Föppl-structure lithium peroxide
functional: HSE06
enthalpy of formation: -1.4 eV per atom
experiment: formation enthalpy -1.646 eV/atom (298 K)

beta-FeMoO4 [C2/m]
functional: r2SCAN+U, with PBEsol+U's ε∞
wavenumber of the highest vibrational mode at the Brillouin zone center with TO–LO splitting: 985 cm^-1
maximum principal refractive index n_max: 2.16

NaSrLaF₆ [P3, No. 143]
functional: DD-RSH-CAM with spin-orbit coupling
theoretical VBM–CBM gap: 13.2 eV

Co2Si-type distrontium germanide
functional: strained cells' levels (r2SCAN, without spin-orbit coupling)
hole deformation potential Ξ_h: 2.9 eV

Sc₃Ni₂ [P4/mbm, No. 127]
functional: r2SCAN+rVV10
plasma frequency along the a axis: 2.22 eV
unscreened plasma frequency along b: 2.22 eV
plasma frequency for light polarized along c: 3.25 eV
maximum plasma frequency over all directions: 3.25 eV

Ti₃Sn₇O₂₀ [Cmmm, No. 65]
functional: r2SCANh
remark: without LO-TO splitting
maximum zone-center phonon frequency (no LO-TO splitting): 792 cm^-1

Pm₃CO₂ [C2/c, No. 15], (131) face
functional: r2SCAN
γ_surf: 1.0 J/m²

Y₂B₃C₂ [Cmmm, No. 65]
functional: r2SCAN
average volume per atom: 12 Å3/atom
experiment: volume 12.16 Å³/atom (diffraction)

CrZrO₄ [I4₁/a, No. 88]
functional: r2SCAN+U
average volume per atom: 10 Å3/atom

NaBi2FeO6 [R3], (10-17) surface
functional: r2SCAN+U
γ_surf: 0.7 J/m²

orthorhombic LaGaO3 [Pnma]
functional: r2SCAN+rVV10
enthalpy of formation: -3.0 eV per atom

BaCuInF7 [C2/c]
functional: r2SCAN+U
enthalpy of formation: -3.0 eV per atom

Rb₂SiAs₂ [Ibam, No. 72], (010) face
functional: r2SCAN
γ_surf: 0.2 J/m²

CsTaB₂O₆ [Pmn2₁, No. 31]
functional: HSE06
theoretical VBM–CBM gap: 5.0 eV

La₂ZnO₄ [Pnma, No. 62]
functional: r2SCAN+rVV10
net spin moment: 0.0 μB/atom

MgPt₈ [I4/mmm, No. 139], (411) face
functional: r2SCAN
γ_surf: 1.9 J/m²

Ag₄(SO₄)Se [P2₁3, No. 198]
functional: DD-r2SCANH with spin-orbit coupling
smallest vertical gap relative to the band gap E_g, both from DD-r2SCANH: 0.12 eV

GaVO3 [R-3]
functional: r2SCAN+U
density: 5.64 g/cm3
energy relative to competing phases: 32 meV atom⁻¹

Ag₆InF₁₂ [R3̄, No. 148]
functional: HSE06
theoretical smallest valence-to-conduction band separation at the same k-point: 0.34 eV

RbCuO₂ [Cmcm, No. 63], (110) face
functional: r2SCAN+U
E_vac − E_VBM: 3.8 eV

La₄AgTe₃ [P2/c, No. 13]
functional: r2SCAN
net spin moment: 0.0 μB/atom

ordered In₀.₇₅Al₀.₂₅Sb [P4̄3m, No. 215]
functional: G0W0 from r2SCAN (with r2SCAN's spin-orbit coupling added)
theoretical smallest direct gap from G0W0 with spin-orbit coupling: 0.60 eV
lowest direct bandgap relative to the fundamental bandgap (one-shot GW with spin-orbit interaction): 0.00 eV

ZrNbC2 [I41/amd]
functional: r2SCAN
modulus of rigidity (G): 197 GPa
Young's modulus: 477 GPa
experiment: Zr0.5Nb0.5C (alloy, Fm-3m): Young's modulus 451 GPa (before irradiation)

Zr₆CoGa₂ [P6̄2m, No. 189]
functional: r2SCAN
remark: the magnetic order is undecided
largest site-resolved magnetic moment: 0.11 Bohr magnetons
magnetization: 0.08 T
magnitude of the spin polarization at the Fermi level: 10 %
lowest energy among non-FM spin configurations, referenced to FM: 2 meV per magnetic atom

cadmium tin phosphide chalcopyrite
functional: HSE06
p-type Fermi surface complexity factor calculated with the HSE06 hybrid functional: 1.0
m_h* in the lightest direction (HSE06): 0.35 m0
HSE06 hole effective mass along the heaviest direction: 0.51 m0
minimum vertical separation between the two highest valence bands near the VBM (HSE06): 0.06 eV
assured HSE06 complexity factor for holes: 1.0
assured hole DOS mass m_dh calculated with the HSE06 hybrid functional: 0.44 m0

Ca2SiSe4 [Pnma]
functional: HSE06
remark: without LO-TO splitting
maximum zone-center phonon frequency (no LO-TO splitting): 449 cm^-1

ordered Cd₀.₂₅Zn₀.₇₅Se [P4̄3m, No. 215]
functional: HSEsol
average volume per atom: 24 Å3/atom

CuAuTe2Se2 [P21/m]
functional: r2SCAN+rVV10
net spin moment: 0.0 μB/atom

rocksalt indium(III) nitride, (100) face
functional: r2SCAN
WF: 4.3 eV

Sn₄S₅ [I4/m, No. 87]
functional: r2SCAN+rVV10
density: 4.87 g/cm3
energy relative to competing phases: 105 meV atom⁻¹
E_coh per atom: 3.67 eV per atom
density of states at the Fermi energy: 0.37 per eV per atom

Co(C6H6O2N4S)2(NO3)2 [P-1]
functional: HSE06
theoretical smallest valence-to-conduction band separation at the same k-point: 4.33 eV

Na3NiO3 [P-1]
functional: r2SCAN+U
bulk modulus B_0: 56 GPa